DFT results

MS-B86bl run on Pd3Sn4 in No. 12 (remark: doubtful: it includes the strain energy of another functional's geometry) finished: formation enthalpy = -0.53 eV atom⁻¹
OFR2 run on SrMoO3 in Imma finished: volume = 12.4 Å³ per atom
MACE-MPA-0+D3(BJ) (machine-learned potential) run on SiGeSb2Se6 in No. 148, 100% unlike-species pairs, R-3 ordering finished: volume = 26.3 Å³ per atom
BEEF-vdW run on CoCuIn in I4mm finished: formation enthalpy = 0.23 eV atom⁻¹
r2SCAN run on MgCu2I4 in No. 121 finished: Debye temperature ΘD from the average sound velocity = 154.6 K
HSE06 run on MnRu2Co3 in No. 12 finished: total magnetic moment per atom = 1.89 μB/atom
PBEsol run on LuIn4 in No. 11 finished: Lu-site bond length averaged over the 12 nearest neighbours = 3.224 angstrom
vdW-DF2 run on CrPt5 in No. 123, (001) in-plane biaxial strain of -0.5% finished: electronic DOS in a window of about ±0.2 eV centered on the Fermi energy = 1.472 states/eV per atom, spin polarisation near the Fermi level = 9.78 %, maximum local spin moment = 0.981 μ_B
PBEsol run on SrNb2O6 (strontium metaniobate) in No. 162, (0001) in-plane biaxial strain of -0.8% finished: volume = 14.1 Å³ per atom [observed: unstrained SrNb2O6 (P21/c): volume 13.18 Å³/atom (diffraction)]
evGW0@PBEsol run on Hf2RuPdAs2 in No. 122 finished: computed minimum vertical band gap = 0.476 eV
r2SCAN run on Cd3ZnS2Te2 in Pm finished: volume = 28.5 Å³ per atom
r2SCAN run on NaCaLuF6 in No. 143 finished: computed E_gap = 8.09 eV
r2SCAN+D3(BJ) run on ordered In0.75Ga0.25S in No. 156 finished: mass density = 4.487 g/cm3, mean NN distance = 2.476 angstrom, a-axis lattice constant = 3.792 angstrom, c lattice constant = 16.12 angstrom, S-site bond length averaged over the 3 nearest neighbours = 2.476 angstrom
PBEsol run on C8Br8O2Te2 in No. 2 (remark: doubtful) finished: hole conductivity effective mass (directional harmonic mean) = 4.228 m_e
PBEsol run on Hf2Zr2C3O in No. 166 finished: elastic constant C33 = 402.1 GPa, elastic constant C44 = 161.2 GPa, isotropic Poisson ratio (VRH) = 0.220, vL (polycrystal) = 6.658 km s⁻¹, shear sound speed (polycrystalline) = 3.991 km s⁻¹, Debye temperature ΘD from the average sound velocity = 569.3 K
PBEsol run on YSc2ZnN in No. 123 finished: bulk modulus B = 103 GPa